Task: estimate the HSE06@PBE result for MgZnO2 (P-6m2) (+2% biaxial strain in the (0001) plane, other dimensions held).
Answer: theoretical band gap 2.80 eV
As measured, Mg0.5Zn0.5O (alloy) has a band gap of 4.5 eV (film, metastable solid solution).

Task: estimate the PBE0 result for AlB<sub>2</sub>N<sub>2</sub>P (P3m1, no. 156) (-0.75% biaxial strain in the (0001) plane).
Answer: theoretical band gap 1.40 eV

Q: What does DFT-PBEsol give for B1 hafnium nitride (+1.6% uniaxial strain along [110])?
A: The theoretical band gap is 0.00 eV.
As measured, unstrained HfN (Fm-3m) has a band gap of 0 eV (a metal, no gap).

Task: estimate the DFT-PBEsol result for wurtzite GaN (P63mc) (-2.25% biaxial strain in the (0001) plane).
Answer: theoretical band gap 1.97 eV
Measurements on unstrained GaN (P63mc) find a band gap of 3.34 eV.